Computed values

PBEsol gives NaTiS2 [R-3m] a unit-cell edge length a of 3.473 Å, a c-axis lattice parameter of 20.08 Å, a crystallographic density Dx of 3.205 g/cc and an average nearest-neighbor distance of 2.539 Å. Experiment gives it a = 3.469, c = 20.58 Å (diffraction).

PBEsol gives ordered Hf0.75Zr0.25N [P4/mmm, No. 123] a unit-cell edge length a of 3.191 Å, a c-axis lattice parameter of 9.017 Å, a crystallographic density Dx of 12.35 g/cc and an average nearest-neighbor distance of 2.242 Å.

r²SCAN gives rhombohedral germanium(II) telluride a unit-cell edge length a of 4.187 Å, a c-axis lattice parameter of 11.03 Å, a crystallographic density Dx of 5.957 g/cc, an average nearest-neighbor distance of 2.814 Å, a d_min(Te–first shell) of 2.814 Å and a d_max from Te to its first coordination shell of 3.292 Å. Measurements on GeTe (R3m) find a = 4.162, c = 10.672 Å (polycrystal, 295 K, XRD) and a density of 6.14 g/cm³.

PBEsol gives SrGaSnH [P3m1, No. 156] (+1.6% equibiaxial strain in (0001)) a unit-cell edge length a of 4.493 Å, a c-axis lattice parameter of 4.960 Å, a crystallographic density Dx of 5.305 g/cc, an average nearest-neighbor distance of 2.191 Å, a d_min(Ga–first shell) of 1.730 Å and a d_max from Ga to its first coordination shell of 1.730 Å. When unstrained SrGaSnH (P3m1) is measured, a = 4.483, c = 5.191 Å (diffraction).

PBEsol gives L10 AuCu [P4/mmm, No. 123] (at 3 GPa) a unit-cell edge length a of 2.810 Å, a c-axis lattice parameter of 3.540 Å, a crystallographic density Dx of 15.47 g/cc, an average nearest-neighbor distance of 2.661 Å, a d_min(Au–first shell) of 2.661 Å and a d_max from Au to its first coordination shell of 2.810 Å. As measured, AuCu (tetra-auricupride, P4/mmm) at ambient pressure has a density of 15.03 g/cm³. As measured, AuCu (P4/mmm) at ambient pressure has a = 2.8, c = 3.67 Å (X-ray diffraction).

PBEsol gives B2 MgAu [Pm-3m] a unit-cell edge length a of 3.256 Å, a crystallographic density Dx of 10.65 g/cc, an average nearest-neighbor distance of 2.820 Å and an average bond length from Au to its 8 closest atoms of 2.820 Å. In the lab, it shows a = 3.266 Å (CsCl type (B2)).

PBEsol gives antiperovskite Ti3InC [Pm-3m, No. 221] a unit-cell edge length a of 4.199 Å, a crystallographic density Dx of 6.066 g/cc and an average nearest-neighbor distance of 2.273 Å. In experiments on it, a = 4.199 Å (perovskite).

PBEsol predicts that rocksalt potassium fluoride has a unit-cell edge length a of 5.292 Å, a crystallographic density Dx of 2.603 g/cc and an average nearest-neighbor distance of 2.646 Å. As measured, it has a = 5.36 Å (rock salt, X-ray diffraction) and a density of 2.48 g/cm³ (cubic, 298 K).

PBEsol predicts that rock-salt CaO [Fm-3m] has a unit-cell edge length a of 4.776 Å, a crystallographic density Dx of 3.419 g/cc, an average nearest-neighbor distance of 2.388 Å, a d_min(Ca–first shell) of 2.388 Å and a d_max from Ca to its first coordination shell of 2.388 Å. Experimentally, it has a = 4.81 Å (cubic, powder, 298 K, X-ray diffraction) and a density of 3.32 g/cm³ (lime, cubic).

PBEsol predicts that hexagonal close-packed zirconium (-1% equibiaxial strain in (0001)) has a unit-cell edge length a of 3.150 Å, a c-axis lattice parameter of 5.171 Å, a crystallographic density Dx of 6.819 g/cc, an average nearest-neighbor distance of 3.150 Å, a d_min(Zr–first shell) of 3.150 Å and a d_max from Zr to its first coordination shell of 3.161 Å. When unstrained Zr (α, P63/mmc) is measured, a = 3.232, c = 5.148 Å and the density is 6.5 g/cm³.

PBEsol predicts that fcc metallic silver (at 3 GPa) has a unit-cell edge length a of 4.021 Å, a crystallographic density Dx of 11.02 g/cc, an average nearest-neighbor distance of 2.843 Å, a d_min(Ag–first shell) of 2.843 Å, a d_max from Ag to its first coordination shell of 2.843 Å and a (V − V0)/V0 of -2.331 %. Experimentally, Ag (Fm-3m) at ambient pressure has a density of 10.5 g/cm³ (pure). Experimentally, Ag (fcc, Fm-3m) at ambient pressure has a = 4.09 Å.

PBEsol predicts that rocksalt scandium monosulphide has a unit-cell edge length a of 5.147 Å, a crystallographic density Dx of 3.752 g/cc, an average nearest-neighbor distance of 2.573 Å, a d_min(Sc–first shell) of 2.573 Å and a d_max from Sc to its first coordination shell of 2.573 Å. When it is measured, a = 5.19 Å (NaCl type, 298 K) and the density is 3.59 g/cm³ (pycnometry).